[PBE] orthorhombic Ni₆InSnBiSb in Pmm2, orthorhombic: mean atomic volume = 16 A^3/atom
[PBEsol] InGaAl6P6As2 in Cm: mean atomic volume = 22 A^3/atom
[MACE-MPA-0 (machine-learned potential)] orthorhombic Ga₄N₃As in Amm2, orthorhombic: mean atomic volume = 14 A^3/atom
[SevenNet-0 (machine-learned potential)] tetragonal zirconium orthosilicate in I4₁/amd, tetragonal: mean atomic volume = 11 A^3/atom; vs experiment: volume = 10.99 Å³/atom (diffraction)
[LDA] tetragonal Si₂GeC in P4̄m2, tetragonal: mean atomic volume = 15 A^3/atom
[PET-OMat-S+D3(BJ) (machine-learned potential)] monoclinic HfGeSi₄N₈ in Pm, monoclinic: mean atomic volume = 12 A^3/atom
[PBE] monoclinic ordered Ga₀.₄Al₀.₆As₀.₄Sb₀.₄P₀.₂ in Cm, monoclinic: mean atomic volume = 25 A^3/atom
[PET-OMAD-S (machine-learned potential)] Nb2CN in Imm2: mean atomic volume = 11 A^3/atom
[LDA] MgZn2O3 in Cm: mean atomic volume = 11 A^3/atom
[PBE] tetragonal CuSnAs₂ in I4̄2d, tetragonal: mean atomic volume = 25 A^3/atom
[PBEsol] Ru2NiAl3 in Cmmm: mean atomic volume = 13 A^3/atom
[PBEsol] monoclinic In₂GaAs₃ in Cm, monoclinic: mean atomic volume = 26 A^3/atom
[PBEsol] tetragonal scandium tantalate in I4̄m2, tetragonal: mean atomic volume = 13 A^3/atom
[SevenNet-l3i5 (machine-learned potential)] orthorhombic FeNi₃B₄ in Amm2, orthorhombic (remark: doubtful: it relaxed to a cell whose proportions differ from the given one's by over 8%): mean atomic volume = 8 A^3/atom
[PBE] monoclinic HfNbMo₂Co₄Si₄ in Pm, monoclinic: mean atomic volume = 13 A^3/atom
[PBE] trigonal ordered ZnS₀.₅Se₀.₅ in P3m1, trigonal: mean atomic volume = 22 A^3/atom